Crystal; Symmetry; System; measured; Functional; Remark; Result
terbium iron nitride (TbFeN2); #123; -; -; r2SCAN; -; heat of formation -1.0 eV atom⁻¹
LaPb2; Cmmm; -; -; r2SCAN; -; net magnetic moment μ 0.0 μB/atom
strontium lead antimonide (SrPbSb2); #123; wavelength: 532, thickness: 10; -; PBEsol, from the optical spectrum; -; plasma frequency of the conduction electrons 6.21 eV
AgInGeSe4; I-4; -; -; r2SCAN; -; "ε_inf 6.95; min. optical phonon freq. (Γ point) 42 cm-1; maximum phonon frequency ω_max at Γ (with NAC) 288 cm-1"
intermetallic Pd3In; #221; -; -; phonons alone in r2SCAN, at 300 K; -; mean free path of conduction electrons at room temperature with the r2SCAN meta-GGA 13.0 nm
Tl-1201 (TlSr2CuO5); P4/mmm; -; -; r2SCAN+rVV10, for the best-conducting or the mean polarisation; -; "ħω at interband Im ε = 1 (best-conducting or mean polarization) 0.35 eV; lowest plasmon energy (best-conducting or mean polarization) 11.87 eV"
calcium antimonide (Ca2Sb); #139; -; Ca2Sb (I4mm): volume = 30.04 Å³/atom (diffraction); r2SCAN+rVV10; -; average volume per atom 31 Å³ per atom
Rb2Ag2SeS; Amm2; -; -; r2SCAN+rVV10; -; net magnetic moment μ 0.0 μB/atom
antimony(III) oxyfluoride; #11; -; -; r2SCAN+D4; -; net magnetic moment μ 0.0 μB/atom
silver zinc fluoride (AgZnF3); #167; -; AgZnF3 (Pm-3m): volume = 11.77 Å³/atom (diffraction); HSE06; -; average volume per atom 13 Å³ per atom
gold scandium oxide (AuScO2); #166; -; -; r2SCAN; -; average volume per atom 14 Å³ per atom
tin diiodide; #12; -; formation enthalpy = -143.9 kJ/mol, or -0.4971 eV/atom (298 K); r2SCAN+rVV10; -; heat of formation -0.5 eV atom⁻¹
intermetallic YRh3CdIn; #156; -; -; r2SCAN; -; "density ρ 9.98 g/cm^3; cohesive energy of the solid 4.60 eV atom⁻¹; electronic DOS g(EF) 0.238 per eV per atom"
B16Li5NdO28; #1; -; -; r2SCAN; -; "density ρ 2.78 g/cm^3; formation energy with respect to competing phases 41 meV atom⁻¹"
calcium rhenium hydride (Ca2ReH7); #44; -; -; r2SCAN; -; net magnetic moment μ 0.0 μB/atom
Ba2Br2O; #72; -; -; r2SCAN+rVV10; -; calculated band gap 3.5 eV
nickel tantalum telluride (Ni2TaTe2); #12; -; -; r2SCAN+rVV10; -; net magnetic moment μ 0.0 μB/atom
BC3Ce3; #123; -; -; phonons alone in PBEsol, at 300 K; -; 300 K mean free path of conduction electrons 8.7 nm
disulfur dibromide; #41; -; -; r2SCAN+rVV10; -; conduction-band effective mass 3.46 mₑ
yttrium silver sulfide (YAgS2); #109; -; -; r2SCAN; -; calculated Kane energy parameter of the lowest vertical band-to-band transition 2.97 eV
Nb3AuB4; P-6m2; -; -; the learned potential PET-MAD; -; energy of the lowest-lying other structure found minus that of the crystal (machine-learning interatomic potential at its own optimised geometries) 22 meV atom⁻¹
AlTi4N5; I4/mmm; -; -; r2SCAN, for the best-conducting or the mean polarisation; above a zero of ε1 at 2.65 eV that is too damped to count; lowest plasmon energy (best-conducting or mean polarization) 12.68 eV
O6Ra2SbY; #225; -; -; r2SCAN+rVV10; -; "density ρ 8.23 g/cm^3; formation energy with respect to competing phases -142 meV atom⁻¹; cohesive energy of the solid 5.73 eV atom⁻¹"
O6Rb2SrTe2; #147; -; -; r2SCAN; -; average volume per atom 22 Å³ per atom